First-principles data

At the PET-OMAD-S (machine-learned potential) level, SnSi5 (P3m1) shows a VRH shear modulus G of 37.88 GPa, a Hill-averaged Young's modulus of 97.37 GPa, a single-crystal elastic constant C11 of 132.0 GPa, a single-crystal elastic constant C12 of 49.65 GPa, a single-crystal elastic constant C13 of 42.95 GPa and a single-crystal elastic constant C33 of 145.1 GPa.

At the DFT-PBE level, Al2NP (P3m1) (fixed Ga2NP cell) shows a VRH shear modulus G of 52.52 GPa, a Hill-averaged Young's modulus of 131.4 GPa, a single-crystal elastic constant C11 of 147.4 GPa, a single-crystal elastic constant C12 of 60.92 GPa, a single-crystal elastic constant C13 of 42.54 GPa and a single-crystal elastic constant C33 of 210.4 GPa.

At the PET-OMAD-S (machine-learned potential) level, Ga2LiRu (Fm-3m) shows a VRH shear modulus G of 37.36 GPa, a Hill-averaged Young's modulus of 101.4 GPa, a single-crystal elastic constant C11 of 131.5 GPa, a single-crystal elastic constant C12 of 111.4 GPa, a single-crystal elastic constant C44 of 82.44 GPa and a νH of 0.357.

According to PET-OMat-S (machine-learned potential), fcc elemental tin has a VRH shear modulus G of 7.65 GPa, a Hill-averaged Young's modulus of 21.76 GPa, a single-crystal elastic constant C11 of 52.05 GPa, a single-crystal elastic constant C12 of 43.83 GPa and a single-crystal elastic constant C44 of 11.58 GPa. In the lab, Sn (I41/amd) shows a Young's modulus of 53.94 GPa (polycrystal, 298 K). In the lab, Sn (β (tetragonal), I41/amd) shows a shear modulus of 20.6 GPa.

According to DFT-PBEsol, Li2BaS2 (P-3m1) has a VRH shear modulus G of 27.01 GPa, a Hill-averaged Young's modulus of 66.65 GPa, a single-crystal elastic constant C11 of 68.87 GPa, a single-crystal elastic constant C12 of 20.00 GPa and a single-crystal elastic constant C13 of 28.39 GPa.

According to PET-OMAD-S (machine-learned potential), WSrO3 (Pm-3m) has a VRH shear modulus G of 60.05 GPa, a Hill-averaged Young's modulus of 164.2 GPa, a single-crystal elastic constant C11 of 377.5 GPa, a single-crystal elastic constant C12 of 119.6 GPa, a single-crystal elastic constant C44 of 33.96 GPa and a νH of 0.367.

At the DFT-PBE level, ZnMg4O5 (I4/m) shows a VRH shear modulus G of 105.2 GPa, a Hill-averaged Young's modulus of 257.2 GPa, a single-crystal elastic constant C11 of 275.3 GPa, a single-crystal elastic constant C12 of 86.19 GPa and a single-crystal elastic constant C13 of 101.9 GPa.

According to MACE-MPA-0 (machine-learned potential), Co4NbZrSi4 (C2/m) has a VRH shear modulus G of 116.6 GPa, a Hill-averaged Young's modulus of 295.9 GPa, a νH of 0.269, a polycrystalline longitudinal sound velocity of 7.357 km/s, a polycrystalline transverse sound velocity of 4.138 km/s and an elastic Debye temperature θD of 583.3 K.

According to DFT-PBE, zinc-blende gallium(III) nitride (4 GPa) has a VRH shear modulus G of 103.5 GPa, a Hill-averaged Young's modulus of 262.4 GPa, a single-crystal elastic constant C11 of 268.1 GPa, a single-crystal elastic constant C12 of 148.5 GPa and a single-crystal elastic constant C44 of 149.4 GPa. In experiments on GaN (F-43m), the Young's modulus is 293 GPa (film, Berkovich nanoindentation), the C12 is 149 GPa (film, 515 nm, 295 K, surface Brillouin scattering) and the C44 is 157.7 GPa (film, 515 nm, 295 K, surface Brillouin scattering). In experiments on GaN (F-43m) at ambient pressure, the C11 is 285 GPa (4.7 K, picosecond acoustics). In experiments on GaN (P63mc) at ambient pressure, the shear modulus is 120 GPa (isotropic average).

At the SevenNet-0 (machine-learned potential) level, BaCaHf2O6 (P4/mmm) shows a VRH shear modulus G of 89.09 GPa, a Hill-averaged Young's modulus of 226.4 GPa, a single-crystal elastic constant C11 of 324.8 GPa, a single-crystal elastic constant C12 of 90.60 GPa, a single-crystal elastic constant C13 of 82.46 GPa and a single-crystal elastic constant C33 of 319.8 GPa.

According to PET-OMat-S (machine-learned potential), ZnCd4S2Te3 (R3m) has a VRH shear modulus G of 15.61 GPa, a Hill-averaged Young's modulus of 41.60 GPa, a νH of 0.333, a polycrystalline longitudinal sound velocity of 3.459 km/s, a polycrystalline transverse sound velocity of 1.732 km/s and an elastic Debye temperature θD of 184.7 K.

According to PBE+D3(BJ), epsilon-indium(II) selenide (P-6m2) has a VRH shear modulus G of 15.22 GPa, a Hill-averaged Young's modulus of 38.64 GPa and a relative energy vs. the C2/m polymorph of 0.52 meV per atom.

At the MACE-MPA-0 (machine-learned potential) level, Nb2TaHfSi8 (Imm2) shows a VRH shear modulus G of 90.67 GPa, a Hill-averaged Young's modulus of 231.5 GPa, a νH of 0.276, a polycrystalline longitudinal sound velocity of 6.462 km/s, a polycrystalline transverse sound velocity of 3.592 km/s and an elastic Debye temperature θD of 481.2 K.

According to Stillinger-Weber (force field), ZnHg4Se5 (I-4m2) has a VRH shear modulus G of 19.89 GPa, a Hill-averaged Young's modulus of 53.16 GPa, a single-crystal elastic constant C11 of 85.98 GPa, a single-crystal elastic constant C12 of 34.53 GPa, a single-crystal elastic constant C13 of 43.09 GPa and a single-crystal elastic constant C33 of 74.13 GPa.

According to SevenNet-0 (machine-learned potential), Au4Hf3 (R-3) has a VRH shear modulus G of 18.72 GPa, a Hill-averaged Young's modulus of 53.96 GPa, a single-crystal elastic constant C11 of 180.1 GPa, a single-crystal elastic constant C12 of 148.6 GPa, a single-crystal elastic constant C13 of 130.8 GPa and a single-crystal elastic constant C33 of 192.4 GPa.

According to MACE-MPA-0 (machine-learned potential), galena (lead sulphide) has a VRH shear modulus G of 25.23 GPa, a Hill-averaged Young's modulus of 64.80 GPa, a single-crystal elastic constant C11 of 112.9 GPa, a single-crystal elastic constant C12 of 18.52 GPa, a single-crystal elastic constant C44 of 16.14 GPa and a νH of 0.284. In experiments on it, the shear modulus is 32.6 GPa (galena), the Young's modulus is 68.95 GPa (polycrystal, resonant ultrasound spectroscopy), the C11 is 127 GPa (rock salt, 300 K), the C12 is 29.8 GPa (galena, single crystal, 298 K), the C44 is 24.8 GPa (300 K) and the Poisson's ratio is 0.276 (isotropic average of measured elastic constants).

At the PET-OMat-S (machine-learned potential) level, Ni3PtGe4 (Pm) shows a VRH shear modulus G of 47.68 GPa and a Hill-averaged Young's modulus of 127.7 GPa.

According to PBE+D3(BJ), AuAgLi3H5 (Imm2) has a VRH shear modulus G of 17.16 GPa, a Hill-averaged Young's modulus of 45.25 GPa, a νH of 0.318, a polycrystalline longitudinal sound velocity of 3.288 km/s and a polycrystalline transverse sound velocity of 1.698 km/s.

At the PET-OMat-S (machine-learned potential) level, Al4TeSeS2 (Pm) shows a VRH shear modulus G of 15.01 GPa, a Hill-averaged Young's modulus of 39.11 GPa, a νH of 0.303, a polycrystalline longitudinal sound velocity of 4.269 km/s, a polycrystalline transverse sound velocity of 2.271 km/s and an elastic Debye temperature θD of 251.8 K.

At the CHGNet 0.3.0 (machine-learned potential) level, Ni5Ca (P6/mmm) shows a VRH shear modulus G of 56.45 GPa, a Hill-averaged Young's modulus of 148.6 GPa, a single-crystal elastic constant C11 of 191.4 GPa, a single-crystal elastic constant C12 of 87.83 GPa, a single-crystal elastic constant C13 of 103.2 GPa and a single-crystal elastic constant C33 of 256.0 GPa.

According to DFT-PBEsol, cesium tin(IV) bromide (Fm-3m) (fixed Cs2SnI6 cell) has a VRH shear modulus G of 1.00 GPa, a Hill-averaged Young's modulus of 2.58 GPa, a single-crystal elastic constant C11 of 5.13 GPa, a single-crystal elastic constant C12 of 0.47 GPa and a single-crystal elastic constant C44 of 0.52 GPa.

At the PET-OMAD-S (machine-learned potential) level, CaSrNCl (R3m) shows a VRH shear modulus G of 35.04 GPa, a Hill-averaged Young's modulus of 86.77 GPa, a single-crystal elastic constant C11 of 108.2 GPa, a single-crystal elastic constant C12 of 31.51 GPa, a single-crystal elastic constant C13 of 30.47 GPa and a single-crystal elastic constant C33 of 96.51 GPa.

According to GFN1-xTB (tight binding), bcc niobium metal has a VRH shear modulus G of 35.32 GPa, a Hill-averaged Young's modulus of 94.83 GPa, a single-crystal elastic constant C11 of 141.5 GPa, a single-crystal elastic constant C12 of 79.78 GPa, a single-crystal elastic constant C44 of 38.63 GPa and a νH of 0.343. Measurements on it find a shear modulus of 37 GPa, a Young's modulus of 104.9 GPa (bcc), a C11 of 246.5 GPa (bcc, single crystal, 300 K, adiabatic), a C12 of 135 GPa (single crystal, 300 K), a C44 of 28.4 GPa (single crystal, 298 K) and a Poisson's ratio of 0.38 (annealed).

According to MACE-MPA-0 (machine-learned potential), Li3Ag2Cl4Br (R3m) has a VRH shear modulus G of 5.33 GPa, a Hill-averaged Young's modulus of 14.82 GPa, a single-crystal elastic constant C11 of 29.15 GPa, a single-crystal elastic constant C12 of 16.80 GPa, a single-crystal elastic constant C13 of 18.12 GPa and a single-crystal elastic constant C33 of 46.67 GPa.